{"compound": "Th3Si4", "space_group": "Immm", "method": "r²SCAN", "bulk modulus B0 [GPa]": 106}
{"compound": "A15 Mo3Ir", "method": "r²SCAN", "bulk modulus B0 [GPa]": 299}
{"compound": "GdRh2Si", "space_group": "R-3m", "method": "r²SCAN", "bulk modulus B0 [GPa]": 163}
{"compound": "L10 CoPt", "space_group": "P4/mmm", "method": "r²SCAN", "bulk modulus B0 [GPa]": 230}
{"compound": "TmCr(BO3)2", "space_group": "R-3", "method": "PBE", "bulk modulus B0 [GPa]": 166}
{"compound": "NbMnSi", "space_group": "P-62m", "method": "r²SCAN", "bulk modulus B0 [GPa]": 156}
{"compound": "altaite (lead(II) telluride)", "method": "r2SCAN+rVV10", "bulk modulus B0 [GPa]": 45, "observed": "bulk modulus = 41 GPa (cubic, 293 K, polycrystal average from single-crystal data)"}
{"compound": "RbNa3Pd2C4", "space_group": "P2_1/m", "method": "r2SCAN+rVV10", "bulk modulus B0 [GPa]": 45}
{"compound": "TiTc2Ga", "space_group": "Fm-3m", "method": "r²SCAN", "bulk modulus B0 [GPa]": 216}
{"compound": "orthorhombic dinickel germanide", "system": "non-spin-polarized", "method": "r²SCAN", "bulk modulus B0 [GPa]": 185}
{"compound": "HfCuSi2", "space_group": "P4/nmm", "method": "r²SCAN", "bulk modulus B0 [GPa]": 143}
{"compound": "CsBiTe2", "space_group": "P-3m1", "method": "r2SCAN+rVV10", "bulk modulus B0 [GPa]": 29}
{"compound": "hcp indium", "system": "non-spin-polarized", "method": "PBE", "bulk modulus B0 [GPa]": 35, "observed": "In (fct, I4/mmm): bulk modulus = 41.1 GPa"}
{"compound": "TiBeSi", "space_group": "P-6m2", "method": "r²SCAN", "bulk modulus B0 [GPa]": 141}
{"compound": "YNiCu4", "space_group": "P-6m2", "method": "r²SCAN", "bulk modulus B0 [GPa]": 132}
{"compound": "Cs2RbBiCl6", "space_group": "P2_1/c", "method": "r2SCAN+rVV10", "bulk modulus B0 [GPa]": 16}
{"compound": "Mo2ReC2", "space_group": "I4/mmm", "method": "PBE", "bulk modulus B0 [GPa]": 334}
{"compound": "zinc blende mercuric selenide", "method": "r²SCAN", "bulk modulus B0 [GPa]": 50, "observed": "bulk modulus = 51.6 GPa (zinc blende, high-pressure elastic constant measurement)"}
{"compound": "ThRhIn", "space_group": "Pnma", "method": "r²SCAN", "bulk modulus B0 [GPa]": 108}
{"compound": "TiPtCu", "space_group": "I4mm", "method": "r²SCAN", "bulk modulus B0 [GPa]": 190}
{"compound": "AgZnVO4", "space_group": "Cc", "method": "r²SCAN", "bulk modulus B0 [GPa]": 48}
{"compound": "BaCu3O4", "space_group": "Cmmm", "method": "r2SCAN+rVV10", "bulk modulus B0 [GPa]": 92}
{"compound": "Tc3Pd", "space_group": "P6_3/mmc", "method": "r²SCAN", "bulk modulus B0 [GPa]": 275}
{"compound": "Ce2NiN3", "space_group": "Immm", "method": "r²SCAN", "bulk modulus B0 [GPa]": 195}
{"compound": "YNiBN", "space_group": "P4/nmm", "method": "PBE", "bulk modulus B0 [GPa]": 180}
{"compound": "VBeC", "space_group": "P4/nmm", "method": "PBE", "bulk modulus B0 [GPa]": 253}
{"compound": "rock salt germanium monotelluride", "method": "r2SCAN+rVV10", "bulk modulus B0 [GPa]": 54, "observed": "GeTe (R3m): bulk modulus = 35 GPa (synchrotron powder XRD in a diamond anvil cell)"}
{"compound": "Hf2TaB6", "space_group": "P6/mmm", "method": "PBE", "bulk modulus B0 [GPa]": 267}
{"compound": "V4Mo3Sn", "space_group": "Im-3m", "method": "PBE", "bulk modulus B0 [GPa]": 205}
{"compound": "Hf3Se", "space_group": "R3m", "method": "r²SCAN", "bulk modulus B0 [GPa]": 118}
{"compound": "Tl3Bi2O4Br3", "space_group": "P4/mmm", "method": "r2SCAN+rVV10", "bulk modulus B0 [GPa]": 52}
{"compound": "CrVO4", "space_group": "Cmmm", "method": "PBE", "bulk modulus B0 [GPa]": 228, "observed": "CrVO4 (CrVO4-type, Cmcm): bulk modulus = 63 GPa"}